First-principles data

CoPdO2 delafossite | B3LYP | lattice parameter a: 2.870 Å | c lattice constant: 17.803 Å [experiment: a = 2.83, c = 17.73 Å (3R delafossite, 300 K)]
rock-salt EuSe | r²SCAN0 | lattice parameter a: 6.216 Å [experiment: a = 6.19 Å (NaCl type, 298 K)]
KFeO2 in Pbca, orthorhombic | PBE0 | lattice parameter a: 5.622 Å | unit-cell parameter b: 11.272 Å | c lattice constant: 15.913 Å [experiment: a = 5.577, b = 11.227, c = 15.89 Å (diffraction, on the paper's own axes)]
pyrite-type PtAs2 | PBE+D3 | lattice parameter a: 5.991 Å [experiment: a = 5.95 Å (C2 (pyrite type), diffraction)]